When Ag4SiGeSe6 in Cm is calculated with MACE-MPA-0 (machine-learned potential) (remark: without LO-TO splitting), the highest phonon wavenumber at q = 0 (without LO–TO splitting) is 389 cm^-1. When SrAuZnGa2 in I-4m2 is calculated with PET-OMAD-S (machine-learned potential) (remark: without LO-TO splitting), the highest phonon wavenumber at q = 0 (without LO–TO splitting) is 199 cm^-1. When Hg2Zn2Se3Te in P-4m2 is calculated with PET-OMat-S (machine-learned potential) (remark: without LO-TO splitting), the highest phonon wavenumber at q = 0 (without LO–TO splitting) is 194 cm^-1. We ran r²SCAN on Rh3PtAl4 in Pmmm (at 6 GPa) (remark: without LO-TO splitting) and found that its highest phonon wavenumber at q = 0 (without LO–TO splitting) is 353 cm^-1. When Ta2V2CN in P3m1 is calculated with PBEsol (remark: without LO-TO splitting), the highest phonon wavenumber at q = 0 (without LO–TO splitting) is 676 cm^-1. When Cu2CdPbS2Te2 in Fmm2 (external pressure of 2 GPa) is calculated with r²SCAN (remark: without LO-TO splitting), the highest phonon wavenumber at q = 0 (without LO–TO splitting) is 270 cm^-1. When CuIn3P2S2 in P-4m2 is calculated with PET-OMat-S (machine-learned potential) (remark: without LO-TO splitting), the highest phonon wavenumber at q = 0 (without LO–TO splitting) is 325 cm^-1. When MoSi2-type Au2Al in I4/mmm ((001)-plane biaxial strain: -0.5%) is calculated with LDA (remark: without LO-TO splitting), the highest phonon wavenumber at q = 0 (without LO–TO splitting) is 225 cm^-1. When HfZr2SnO8 in P-42m is calculated with r²SCAN (remark: without LO-TO splitting), the highest phonon wavenumber at q = 0 (without LO–TO splitting) is 729 cm^-1. We ran vdW-DF3-opt1 on Sb2Se2Te in R-3m (-3% [11-20] uniaxial strain) (remark: without LO-TO splitting) and found that its highest phonon wavenumber at q = 0 (without LO–TO splitting) is 191 cm^-1. When BaPdO3 in C2/m is calculated with PBEsol (remark: without LO-TO splitting), the highest phonon wavenumber at q = 0 (without LO–TO splitting) is 589 cm^-1. When Ca2HgZnTe4 in R3m is calculated with PET-MAD-S 1.6 (machine-learned potential) (remark: without LO-TO splitting), the highest phonon wavenumber at q = 0 (without LO–TO splitting) is 231 cm^-1. When MgAs2O6 in P-31m ([11-20] axis strained by -2.4%, remaining dimensions unchanged) is calculated with PBEsol (remark: without LO-TO splitting), the highest phonon wavenumber at q = 0 (without LO–TO splitting) is 745 cm^-1. We ran PET-OMat-S (machine-learned potential) on γ-Ni2SiO4 ((111)-plane biaxial strain: +1.5%) (remark: without LO-TO splitting) and found that its highest phonon wavenumber at q = 0 (without LO–TO splitting) is 790 cm^-1. Experiment gives unstrained Ni2SiO4 (Fd-3m) a highest zone-centre phonon of 848 cm⁻¹ (Raman). We ran PBEsol on PbCdSnTe3 in Imm2 (remark: without LO-TO splitting) and found that its highest phonon wavenumber at q = 0 (without LO–TO splitting) is 117 cm^-1. We ran PET-MAD-S 1.6+D3(BJ) (machine-learned potential) on Lu2InGaN4 in Amm2 (remark: without LO-TO splitting) and found that its highest phonon wavenumber at q = 0 (without LO–TO splitting) is 619 cm^-1.